Calculated properties

Pu2Ir3Rh3B4 (P6/mmm), 1 + 1 superlattice / DFT (PBEsol) / computed band-gap energy: 0.00 eV
MnCu2Ag2ZnAl2 (P4mm), 1 + 1 superlattice / DFT (r2SCAN) / magnetic moment per atom: 0.49 μB per atom
SnPbO2 (Pmn2_1), 2 + 2 superlattice / hybrid DFT (HSE06) / computed band-gap energy: 2.20 eV
TaNbB3 (Amm2), 1 + 1 superlattice / LAK / density of states within about 0.4 eV of the Fermi energy: 0.258 states/eV per atom
indium(I) selenide (In2Se) (R-3m) / DFT (PBEsol) / formation energy per atom: -0.28 eV atom⁻¹
In2AlGaSe6 (R3m), 2 + 2 superlattice / M06 (remark: doubtful: differences from other cells or methods may come from unequal k-meshes, smearings or other settings) / computed band-gap energy: 2.08 eV
NiSnSb2 (P3m1) / MACE-MPA-0 (machine-learned potential) / c44: 8.30 GPa / VRH Poisson's ratio: 0.386 / isotropic aggregate VP: 3.340 km s⁻¹ / shear sound speed (polycrystalline): 1.437 km s⁻¹ / θD^el: 157.6 K
HgAsP (I2_12_12_1) / DFT (PBEsol) / atomic volume: 23.5 Å³ per atom
NaLiSc2S4 (P3m1), 3 + 3 superlattice / mBJ / electron effective mass m*: 1.09 m₀
Mn2CoRhZn4 (P4/mmm), 2 + 2 superlattice / DFT (r2SCAN) / density of states within about 0.4 eV of the Fermi energy: 0.414 states/eV per atom / spin polarisation near the Fermi level: -39.10 % / largest atomic spin magnetic moment: 4.014 μ_B / local orbital moment on the most magnetic species: 0.003 μ_B
MoPt2Co (Cmcm) / DFT (PBEsol) / atomic volume: 13.8 Å³ per atom
Cs2MnCdBr6 (P-6m2), 2 + 2 superlattice / r2SCAN+rVV10 (remark: not the ground state; doubtful) / hole effective mass (harmonic mean over directions): 1.500 m₀
La2VWN4 (Pmma), 2 + 2 superlattice / DFT (r2SCAN) / formation energy per atom: -1.27 eV atom⁻¹
tin monoselenide (SnSe) (P2_1/m) / r2SCAN+rVV10 / atomic volume: 26.8 Å³ per atom [measured: SnSe (Fm-3m): volume 27.27 Å³/atom (diffraction)]
TiTaV2Ge2 (P4mm) / DFT (PBEsol) / density of states within about 0.4 eV of the Fermi energy: 0.531 states/eV per atom
ZrTiMn2Co2 (P-4m2), 2 + 2 superlattice / BLYP / magnetic moment per atom: 0.39 μB per atom